DFT results

Formula & Space group & System & Theory & Remark & Result & experiment \\
\hline
Ag3 Cu1 S2 & I4$_{1}$/amd & geometry optimized with r2SCAN & r²SCAN0 & - & calculated E$_{g}$^dir 1.89 eV & optical gap 1.05 eV (at room temperature, by diffuse reflectance, on a powder) \\
LiI & Fm-3m & - & vdW-DF-cx & - & volume 26.2 Å³ per atom & volume 27.00 Å³/atom (diffraction) \\
ilmenite-type nickel titanate & - & - & r2SCAN & the highest polar mode's & ω$_{TO}$(Γ) 676 cm⁻¹ & - \\
C15 ZrFe$_{2}$ & Fd$\bar{3}$m & - & vdW-DF3-opt2 & - & volume 14.1 Å³ per atom & volume 14.83 Å³/atom (diffraction) \\
rhombohedral bismuth & - & - & r²SCANh & - & volume 36.7 Å³ per atom & volume 35.07 Å³/atom (78 K, diffraction) \\
TaMn$_{2}$ Laves phase & - & - & vdW-DF3-opt2 & - & Ta spin moment 0.01 Bohr magnetons; Mn spin moment 0.77 Bohr magnetons & - \\
Tl2SnS3 & C2/m & on the r2SCAN+rVV10 structure & an optimally tuned hybrid with spin-orbit coupling & - & calculated E$_{g}$^dir 1.67 eV & band gap 1.44 eV (monoclinic) \\
Eu1 Ga2 Se4 & Fddd & - & r2SCAN & - & b-axis lattice constant 21.354 angstrom; c-axis lattice parameter 21.621 angstrom & a = 12.736, b = 21.336, c = 21.579 Å (diffraction, on the paper's own axes) \\